| Compound | Space group | Case | Theory | Remark | Result | observed |
|---|---|---|---|---|---|---|
| In2Te5 | I4/m | - | AM05 | - | direction-averaged hole mass mh (harmonic mean) 0.377 m_e | - |
| 2H-copper indium oxide | - | - | DFT (PBEsol) | doubtful | bulk modulus B0 135 GPa | - |
| ordered GaSe₀.₇₅S₀.₂₅ | P3m1 | (0001)-plane biaxial strain: -2% | optB86b-vdW | doubtful | electron effective mass 0.42 m_e | - |
| gallium oxide | P3₁21 | - | DFT (PBEsol) | - | computed Eg (direct) 1.685 eV | Ga2O3 (β, C2/m): smallest direct gap 4.9 eV (ARPES) |
| w-aluminum nitride | - | (0001)-plane biaxial strain: -0.5% | MACE-MPA-0 (machine-learned potential) | without LO-TO splitting | maximum zone-center phonon frequency (no LO-TO splitting) 727 cm-1 | AlN (F-43m): highest zone-centre phonon 646 cm⁻¹ (film, infrared spectroscopic ellipsometry) |
| AlIn₄P₂Sb₃ | R3m | cell parameters taken from In₄AlAs₂Sb₃ | r2SCAN meta-GGA | doubtful | density of states within about 0.2 eV of the Fermi energy 0.023 states/eV per atom | - |
| Zn2NI | P3m1 | - | HSE06 hybrid DFT | - | computed band-gap energy 1.3 eV | - |
| ZrSiO4 | P4/nbm | +1.5% shear strain between [100] and [001] | DFT (PBEsol) | - | direction-averaged hole mass mh (harmonic mean) 1.883 m_e; energy relative to the unstrained structure 0.700 meV/atom; shear stress 1.532 GPa | - |
| AgCu₂Ni | P2₁/m | -3% biaxial strain parallel to (010), zero out-of-plane strain | LDA+SOC | - | density of states within about 0.2 eV of the Fermi energy 0.458 states/eV per atom | - |
| CdZr2NiIn | Cmmm | - | DFT (PBE) | - | ρ 7.831 g/cc; mean nearest-neighbour (NN) spacing 2.684 Å; lattice constant a 10.57 Å; cell parameter along the b axis 10.88 Å; length of lattice vector c 3.453 Å; mean Cd-site bond distance (CN = 9) 2.996 Å | - |
| AsIn₆P₅ | R3 | - | vdW-DF-cx | - | computed band-gap energy 0.4 eV | - |
| AlInLi₂Se₄ | I4̄ | - | PET-MAD-S 1.6 (machine-learned potential) | - | lowest Γ-point phonon frequency excluding acoustic modes (imaginary reported as negative) 73.85 cm-1 | - |
| calcium magnesium metasilicate diopside | - | - | rigid-ion Morse (force field) | - | V/N 11 Å3/atom | volume 10.98 Å³/atom (diffraction) |
| CaCuP | P63/mmc | +0.5% biaxial strain in the (0001) plane | r2SCAN meta-GGA | - | V/N 18 Å3/atom | - |
| Ag3Ga | Pm-3m | - | r2SCAN meta-GGA | - | V/N 17 Å3/atom | - |
| yttrium nitride | P6₃/mmc | atoms initially in the NiAs-type arrangement | DFT (PBE) | - | V/N 15 Å3/atom | YN (Fm-3m): volume 14.50 Å³/atom (diffraction) |
| SSeTe₂Ti₂ | - | atomically thin sheet, ε_biax = -0.5% in plane | HSE03 | - | computed band-gap energy 0.0 eV | - |
| copper(II) iodide | - | atomically thin sheet | vdW-DF-C09 | - | lowest Γ-point phonon frequency excluding acoustic modes (imaginary reported as negative) 48.58 cm-1 | - |
| P | - | sheet, +1.6% biaxial strain in its plane | vdW-DF-C09 | without LO-TO splitting | maximum zone-center phonon frequency (no LO-TO splitting) 450 cm-1 | - |
| GaN₂Y | P3m1 | cell parameters taken from InGaN₂ | GW (G0W0 from PBEsol) | - | computed band-gap energy 1.9 eV | - |
| AlNiZr | P6̄2m | (112̄0)-plane biaxial strain: -1% | DFT (PBEsol) | - | density of states within about 0.2 eV of the Fermi energy 0.518 states/eV per atom | - |
| BiSbTe₃ | - | atomically thin sheet | DFT (PBE) | - | computed band-gap energy 0.8 eV | - |
| ordered TaGa₀.₅Al₀.₅ | Pmmm | (001)-plane biaxial strain: -1.5% | SevenNet-0 (machine-learned potential) | doubtful: it relaxed to a cell whose proportions differ from the given one's by over 8% | V/N 17 Å3/atom | - |
| Mn4O3F9 | C2 | - | PBE+U | - | maximum local spin moment 3.850 Bohr magnetons | - |